DFT results

* TaPd2Ni [I4/mmm]: EAM (force field) (remark: doubtful: it relaxed to a cell whose proportions differ from the given one's by over 8%) bulk elastic modulus 212 GPa
* chalcopyrite CuBS₂: HSE06 median photon energy hν for optical transitions 7.411 eV
* Ti2SeS [P-3m1], 2 + 2 superlattice: r2SCAN density 5.375 g cm⁻³, average distance from each atom to its closest neighbor 2.521 angstrom, cell parameter a 3.348 angstrom, lattice parameter c 13.16 angstrom, average distance between Se and its 6 nearest neighbours 2.588 angstrom, average distance between S and its 6 nearest neighbours 2.490 angstrom
* orthorhombic Al2 La1 Pd1 [Cmcm]: PBEsol ΔHf -0.7 eV atom⁻¹
* tetragonal Ni2 Si2 Ti1 [I4/mmm]: LDA electronic density of states near the Fermi level (within about 0.4 eV) 0.689 states/eV per atom
* tetragonal Co3 Ta1 [I4/mmm]: EAM (force field) mean atomic volume 12 A^3/atom; vs experiment: Co3 Ta1 (Pm-3m): volume = 12.36 Å³/atom (diffraction)
* tetragonal ordered Mg₀.₅Cd₀.₅Te₀.₅Se₀.₅ [P4mm], 2:2 superlattice: PET-OMAD-S (machine-learned potential) polycrystalline shear modulus in the Voigt-Reuss-Hill approximation 28.82 GPa, Young's modulus (Voigt–Reuss–Hill average) 73.67 GPa, isotropic Poisson ratio (VRH) 0.278, polycrystalline longitudinal elastic wave velocity vl 3.980 km/s, polycrystalline transverse sound velocity 2.206 km/s, Debye temperature from elastic constants 253.4 K
* hexagonal Ge1 Ir1 [P6₃/mmc]: PBEsol ΔHf -0.3 eV atom⁻¹; vs experiment: Ge1 Ir1 (Pnma): formation enthalpy = -66.21 kJ/mol (direct synthesis calorimetry)
* HgInGaS4 [P2], 2 + 2 superlattice: LAK (remark: doubtful: it includes the strain energy of another functional's geometry) ΔHf -0.7 eV atom⁻¹
* hexagonal Ga2 Np1 [P6/mmm]: MACE-MPA-0 (machine-learned potential) (remark: doubtful: it relaxed to a cell whose proportions differ from the given one's by over 8%) mean atomic volume 19 A^3/atom
* monoclinic Hf1 Sc3 [P2₁/m]: r2SCAN mean atomic volume 24 A^3/atom
* trigonal Fe1 Mn1 P4 W2 [P3̄m1], 1:1 superlattice: TASK net magnetic moment μ 0.5 μB/atom
* tetragonal Al1 In1 Ta1 Zr1 [P4mm]: HSE06 ΔHf -0.3 eV atom⁻¹
* CaCoAuGe2 [I-4m2]: HSE06 (remark: doubtful) mean atomic volume 19 A^3/atom
* H1 Se2 V1, nanosheet, 2L, θ = 180°, Se atop H: rVV10 calculated Eg (direct) 1.602 eV
* TiNbMoRu4Ag [P4mm], 2 + 2 superlattice: rSCAN (remark: doubtful: it includes the strain energy of another functional's geometry) ΔHf -0.1 eV atom⁻¹
* tetrataenite (NiFe): PBEsol net magnetic moment μ 1.6 μB/atom; vs experiment: NiFe (alloy, Fm-3m): saturation moment per atom = 1.64 μB (magnetic induction)
* monoclinic ordered Ga₀.₅Al₀.₂₅In₀.₂₅P₀.₂₅As₀.₇₅ [Pm], 1:1 superlattice: TASK (remark: doubtful) electron band mass 0.17 m₀
* trigonal Cl1 H2 I3 Lu1 Y1 [P3m1], 2:2 superlattice: r2SCAN+D3(BJ) mean atomic volume 24 A^3/atom
* orthorhombic Hf1 Pt3 Zr2 [Immm]: PET-MAD-S 1.6 (machine-learned potential) mean atomic volume 19 A^3/atom
* Ca2CdZnSe4 [Pmm2]: HSE06 cell parameter a 4.372 angstrom, lattice constant b 8.784 angstrom, lattice parameter c 6.355 angstrom, density 3.905 g cm⁻³, average distance from each atom to its closest neighbor 2.627 angstrom, average distance between Se and its 4 nearest neighbours 2.712 angstrom
* orthorhombic ordered Hf₀.₅Zr₀.₅Ge [Pmc2₁], 2:2 superlattice: r2SCAN+D3(BJ) mean atomic volume 18 A^3/atom
* cubic perovskite strontium titanium oxide: vdW-DF-cx absorption edge at α = 10 μm⁻¹ 2.577 eV, R(589 nm) 24.10 %, n(589 nm) 2.929, optical extinction coefficient at a wavelength of 589 nm 0.029, n(193 nm) 1.902, optical extinction coefficient at a wavelength of 193 nm 0.727; vs experiment: refractive index = 2.38 (cubic, at 656.3 nm)
* monoclinic N2 Ra1 [C2/c]: r2SCAN mean atomic volume 20 A^3/atom
* trigonal ordered Sr₀.₅Ca₀.₅AuBi [P3m1], 2:2 superlattice: PBEsol mean atomic volume 27 A^3/atom
* monoclinic ordered TiTe₀.₂₅S₀.₂₅Se₁.₅ [Pm]: rev-vdW-DF2 mean atomic volume 23 A^3/atom
* ramsdellite TiO2 [Pnma]: MACE-MPA-0 (machine-learned potential) mean atomic volume 12 A^3/atom; vs experiment: volume = 11.43 Å³/atom (diffraction)
* tetragonal Co8 Fe2 Nb1 W1 [P4̄m2], 1:1 superlattice: LDA (VWN) net magnetic moment μ 0.9 μB/atom
* BaPdRuSiGe [C222], 1 + 1 superlattice: PET-OMAD-S (machine-learned potential) polycrystalline shear modulus in the Voigt-Reuss-Hill approximation 45.39 GPa, Young's modulus (Voigt–Reuss–Hill average) 110.9 GPa, isotropic Poisson ratio (VRH) 0.222, polycrystalline longitudinal elastic wave velocity vl 4.181 km/s, polycrystalline transverse sound velocity 2.499 km/s, Debye temperature from elastic constants 301.6 K
* fcc cobalt: PBEsol+SOC electronic density of states near the Fermi level (within about 0.4 eV) 1.140 states/eV per atom, largest on-site spin moment 1.624 μ_B, largest orbital moment magnitude on any atom 0.068 μ_B; vs experiment: Co (cubic close-packed (fcc), nanocrystalline, Fm-3m): ordered moment = 1.8 μB (film, 21.6 nm, for Co, 300 K, SQUID magnetometry)
* TiNbPt2Si2 [P21/c], 2 + 2 superlattice: PET-OMat-S (machine-learned potential) mean atomic volume 15 A^3/atom
* cubic calcium metasilicate perovskite [Pm3̄m]: r2SCAN calculated band gap 4.9 eV